DFT results

WPO4F in C2/c was studied in DFT (r2SCAN), where its shortest W–neighbor distance in the first coordination shell equals 1.993 Å and its maximum distance from W to its first-shell neighbors equals 2.004 Å.
Au3AgPb4 in R3m was studied in DFT-PBEsol, where its crystallographic density Dx equals 13.52 g/cm3, its mean NN distance equals 2.916 Å, its length of lattice vector a equals 9.072 Å, its c-axis lattice parameter equals 7.896 Å and its first-shell ⟨d⟩ at the Pb site equals 3.011 Å.
Within hybrid DFT (HSE06), zinc fluorotitanate in Fm-3m (at a pressure of 16 GPa) is found to have a calculated minimum direct band gap of 6.487 eV.
manganese distannide in I4/mcm (uniaxial strain ∥ [001]: +0.8%) was studied in SCAN, where its magnetic moment equals 0.8 μB/atom.
titanium orthosilicate in I4_1/a (uniaxial strain ∥ [110]: +4.5%, transverse dimensions constant) was studied in DFT-PBEsol (remark: doubtful), where its hole conductivity effective mass (directional harmonic mean) equals 1.353 m₀.
MnP-type palladium monogermanide (at a pressure of 2.5 GPa) was studied in PET-OMAD-S (machine-learned potential), where its atomic volume equals 16 Å³ per atom. Experimentally, PdGe (Pnma) at ambient pressure has a volume of 15.75 Å³/atom (diffraction).
Within DFT-PBEsol, CrB-type manganese monoboride ((001) plane strained biaxially by +2%) is found to have a maximum distance from B to its first-shell neighbors of 1.796 Å and an out-of-plane strain ε⊥ for the (001) orientation of -1.366 %.
Within DFT (LDA), CHN in I4mm is found to have an atomic volume of 11 Å³ per atom.